First-principles data

- GaPdSc (space group Pnma), neutral missing Sc atom, Sc-rich: r2SCAN meta-GGA defect formation enthalpy ΔHf 3.02 eV
- Mg2SeO3F2 (space group Pnma), Mg-site Ho: r²SCAN with HSE06 band edges (remark: further charges may be stable) ZPL position for hole capture by a center of charge -1 4.34 eV, dFC (hole capture, initial charge state -1) 1.37 eV, mean energy of the phonons coupled to hole capture by a centre of charge -1 53 meV, S (Huang–Rhys, lower bound) for h⁺ capture at q = -1 26.0, classical activation barrier to radiationless hole capture at a centre of charge -1 1.60 eV, Eem (radiative h⁺ capture, initial charge -1) 2.97 eV
- monoclinic ZrO2 (space group P2_1/c), Cl–Nb complex (Cl_{O}–Nb_{Zr}): HSE06 hybrid DFT (remark: shallow levels aren't counted) highest stable charge state q_max 4 e, lower limit of the stable charge-state range -2 e
- SnAsTe3 (space group R3m): r²SCAN+rVV10 shortest As–Te bond length 2.85 Å, shortest Sn–Te bond length 2.93 Å
- Ga2CaS4 (space group Fddd), antisite S on the Ga sublattice, site 32h at 0.12 0.26 0.75: r²SCAN with HSE06 band edges zero-phonon energy for electron capture at a centre of charge 0 1.98 eV, relaxation energy E_rel (electron capture, initial charge 0) 0.52 eV, average vibrational quantum for electron capture by a centre of charge 0 27 meV, lower bound on the electron–phonon coupling strength (Huang–Rhys S) for electron capture at defect charge 0 19.4, configuration-coordinate crossing-point barrier for electron capture by the 0 charge state 1.04 eV, luminescence peak if a centre of charge 0 captures an electron radiatively 1.47 eV
- TiHf7O16 (space group P1), missing O atom, site 1a at 0.36 0.12 0.3, in the growth that favours it most: r²SCAN with HSE06 band edges (remark: further charges may be stable) ΔHf (EF = E_VBM + Eg/2) -0.32 eV
- RhInO3 perovskite, (100) facet, terminated by 2 O over InO, from the bulk band edges: HSE06 hybrid DFT ionization potential 5.80 eV
- C6H3N2SBr (space group P-1), missing Br atom: DD-RSH-CAM acceptor ionization energy (0/−) 4.14 eV, (0/−) defect level below the bottom of the conduction band 0.33 eV
- BaAgP3O9 (space group P212121), N on O's site, site 4a at 0.08 0.4 0.77: r²SCAN with HSE06 band edges (remark: further charges may be stable) acceptor ionization energy (0/−) 2.06 eV, (0/−) defect level below the bottom of the conduction band 3.07 eV
- C22H8F8 (space group P-1), missing F atom, site 2i at 0.49 0.99 0.35: r²SCAN+rVV10 with HSE06 band edges zero-phonon energy for electron capture at a centre of charge 0 1.82 eV, relaxation energy E_rel (electron capture, initial charge 0) 0.45 eV, average vibrational quantum for electron capture by a centre of charge 0 118 meV, configuration-coordinate crossing-point barrier for electron capture by the 0 charge state 1.05 eV, luminescence peak if a centre of charge 0 captures an electron radiatively 1.37 eV, luminescence band width at 300 K for capture of an electron by the defect with charge 0 0.55 eV
- AgInTeS (space group Cc), (110) surface, ending in Te over In, from the bulk band edges: r²SCAN+rVV10 ionization potential 5.38 eV
- CuYBaS3 (space group Cmcm), (100) facet, terminated by CuYBaS3 over CuYBaS3: r2SCAN meta-GGA mean in-plane tensile surface stress 0.7 N/m
- CuHg2AlTe4 (space group Pmn21), interstitial H: r²SCAN+rVV10 with HSE06 band edges (+/−) defect level above the top of the valence band 0.50 eV, (+/−) defect level below the bottom of the conduction band 0.51 eV
- zinc blende GaAs, N_{i} diffusion, q=0, unpaired electrons: 1: RPA+ on r²SCAN's orbitals (remark: The program warned of lost_moment) ΔEm for three-dimensional migration 1.21 eV
- Ti3Se4 (space group P6_3/m): r2SCAN meta-GGA computed Eg 0.00 eV [lab value: Ti3Se4 (C2/m): band gap 0 eV (metallic, no gap)]
- MgCo2B2 (space group I4/mmm), (001) surface, ending in half a plane of Mg over B: r2SCAN meta-GGA surface energy 2.02 J/m2